Computed values

Experiment gives RbTbSe2 (R-3m) a = 4.22, c = 23.631 Å (153 K, X-ray diffraction). When RbTbSe$_2$ (#166) is calculated with vdW-DF3-opt2, the lattice constant a is 4.203 Å and the lattice constant c is 23.633 Å. We ran revPBE+D3 on tetragonal BiOI (#129) (remark: the highest polar mode's) and found that its TO phonon at Γ is 427 cm⁻¹. We ran HSE06 on NiTa2O6 (P42/mnm) (on the r2SCAN+D3 structure) (remark: on the structure from r²SCAN+D3, of the electrons alone, at long wavelengths) and found that its refractive index is 2.20 and its birefringence is 0.100. As measured, AuSn4 (Aea2) has a volume of 24.84 Å³/atom (diffraction). When eta-AuSn$_4$ (#68) is calculated with PET-OMat (a learned potential that was trained on PBE), at its own relaxed structure and not DFT's, the volume is 26.4 Å³/atom. When KYbSiS4 (monoclinic) is measured, the band gap is 2.34 eV (single crystal). When KYbSiS$_4$ (#4) (based on the r2SCAN crystal structure) is calculated with HISS, the calculated band gap is 2.65 eV. When PdCrO2 (R-3m) is calculated with HSE06+D3, the volume is 10.9 Å³/atom. As measured, KHF2 (I4/mcm) has a volume of 13.68 Å³/atom (diffraction). When alpha-KHF$_2$ (#140) is calculated with AM05, the volume is 14.0 Å³/atom. When IrSi3 (P63mc) is measured, the volume is 13.57 Å³/atom (diffraction). When IrSi$_3$ (#186) is calculated with r2SCANh, the volume is 15.4 Å³/atom.